| Compound | Space group | Functional | Calculated band gap Eg [eV] | measured |
|---|---|---|---|---|
| Zn2SeCl2 | C2, monoclinic | r²SCAN+rVV10 | 2.88 | - |
| RbK2Bi | Fm-3m, cubic | hybrid DFT (HSE06) | 0.83 | - |
| CuPtAsS2 | Cmc21, orthorhombic | DFT (r2SCAN) | 0.00 | - |
| Ac2GeI2 | R-3m, rhombohedral | r²SCAN+rVV10 | 0.67 | - |
| PbI2 | Pnma, orthorhombic | hybrid DFT (HSE06) | 3.12 | PbI2 (P-3m1): band gap = 2.32 eV (298 K, direct) |
| LiAgI2 | I-42d, tetragonal | r²SCAN+rVV10 | 3.05 | - |
| Ca3PbN | Pnma | r²SCAN+rVV10 | 0.00 | Ca3PbN (Pm-3m): band gap = 0 eV (metallic, no gap) |
| YTh3 | R-3m, rhombohedral | DFT (r2SCAN) | 0.00 | - |
| CaMg2Ga2N4 | Cm, monoclinic | hybrid DFT (HSE06) | 2.87 | - |
| Tl2FeBrF4 | P4/mmm, tetragonal | hybrid DFT (HSE06) | 2.86 | - |
| ordered Cs0.25Rb0.25Li0.5Cl | P4mm, tetragonal | hybrid DFT (HSE06) | 6.47 | - |
| Mg2NbN3 | Cc, monoclinic | hybrid DFT (HSE06) | 2.40 | - |